First-principles data

According to RPBE, the (100) ordered AlP0.2As0.8 surface in Imm2 (film 4.0 angstroms in thickness) has an electron affinity of 3.38 eV.

At the HSE06 level, the (110) rock-salt magnesium selenide surface in Fm-3m (film 5.8 angstroms in thickness) shows an electron affinity of 4.14 eV.

At the rev-vdW-DF2 level, an isolated sheet of ordered WS1.5Se0.5 in Pm (number of layers: 1) shows an electron affinity of 3.91 eV.

According to HSE06@PBE, a (010) surface slab of zirconium(IV) oxide (around 8 angstroms thick, outermost zirconium swapped out for hafnium) has an electron affinity of 1.60 eV.

At the PBEsol level, the (100) SiWO4 surface in Cmmm (film 6.4 angstroms in thickness) shows an electron affinity of 4.84 eV.

According to LDA+SOC, an isolated sheet of ordered GaSe0.5S0.5 in P6_3mc (N = 2 layers) (remark: doubtful) has an electron affinity of 4.04 eV.

According to LDA, an isolated sheet of Janus SnSSe (N = 3 layers) (remark: doubtful) has an electron affinity of 5.87 eV.

At the MS2 level, the (110) chalcopyrite cadmium germanium diarsenide surface (film 6.3 angstroms in thickness) shows an electron affinity of 4.79 eV.

At the PBE level, an isolated sheet of boron monoarsenide shows an electron affinity of 4.16 eV.

According to PBE0@PBE, an isolated sheet of ordered W0.75Mo0.25S2 in Cm (N = 2 layers) (remark: doubtful) has an electron affinity of 3.29 eV.

According to HSE06@PBE, a sheet of BeCl2 in P-3m1 (3 layers) has an electron affinity of 1.24 eV.

According to PBE, the (0001) trilithium bismuthide surface in P6_3/mmc (film 12.7 angstroms in thickness) has an electron affinity of 2.31 eV.

At the vdW-DF-cx level, the (010) CaZnF4 surface in Cmmm (film 10.6 angstroms in thickness) shows an electron affinity of 3.02 eV.

At the LDA level, the (111) elemental silicon surface (H-terminated 15.7 Å slab) shows an electron affinity of 3.82 eV.

At the HSE06 level, the (11-20) CaZn2P2 surface in P-3m1 (film 4.0 angstroms in thickness) shows an electron affinity of 2.56 eV.

At the PBE+D3 level, an isolated sheet of diantimony trisulfide in Pnma (N = 2 layers) shows an electron affinity of 3.99 eV.

According to PBEsol, an isolated sheet of Hf3Se2S4 has an electron affinity of 5.13 eV.

According to PBE0@PBE, the (110) cadmium(II) telluride surface (film 4.7 angstroms in thickness) has an electron affinity of 2.89 eV. Measurements on CdTe (F-43m) find an electron affinity of 4.28 eV.

At the rev-vdW-DF2 level, an isolated sheet of GeSb2S2Te2 in R3m (number of layers: 1) (remark: doubtful) shows an electron affinity of 5.15 eV.

At the PBEsol level, the (001) MgGeO2 surface in Pnma (film 15.1 angstroms in thickness) shows an electron affinity of 3.80 eV.

At the LDA level, the (11-20) ordered ZnS0.5Se0.5 surface in P3m1 (film 7.8 angstroms in thickness) shows an electron affinity of 3.87 eV.

At the PBEsol level, the (001) surface of rock-salt RbCl in Fm-3m (9.8 Å film) shows an electron affinity of 1.25 eV. Experiment gives RbCl (Fm-3m) an electron affinity of 0.5 eV (film, photoelectric yield with synchrotron radiation).

According to r2SCAN, a (0001) surface slab of aluminum(III) oxide (around 11 angstroms thick, outermost aluminum swapped out for indium) has an electron affinity of 2.15 eV.

According to HSE06, the (110) surface of zinc-blende BP in F-43m (6.4 Å film) has an electron affinity of 4.86 eV.

According to r2SCAN+rVV10, an isolated sheet of BiSbSe2Te in R3m (number of layers: 1) has an electron affinity of 4.66 eV.

At the PBE level, the (010) yttrium sesquioxide surface in Pccn (film 18.2 angstroms in thickness) shows an electron affinity of 1.80 eV. As measured, Y2O3 (Ia-3) has an electron affinity of 1.84 eV.

According to PBE, the (11-20) magnesium silicon nitride surface in P3m1 (film 9.3 angstroms in thickness) has an electron affinity of 3.02 eV.

At the rev-vdW-DF2 level, a sheet of PbSnO2 in Pmma (1 layer) shows an electron affinity of 2.43 eV.

According to PBE0@PBE, the (010) BaSeS surface in Cc (film 7.4 angstroms in thickness) has an electron affinity of 2.08 eV.

At the r2SCAN+D3(BJ)-ATM level, the (100) surface of InGaSb2 in Pmn21 (8.9 Å film) shows an electron affinity of 3.88 eV.

According to r2SCAN+rVV10, a sheet of 3R-MoSe2 in R3m (1 layer) has an electron affinity of 3.86 eV.

According to r2SCAN, an isolated sheet of SnGeS3 in P2_1/c (N = 2 layers) has an electron affinity of 3.93 eV.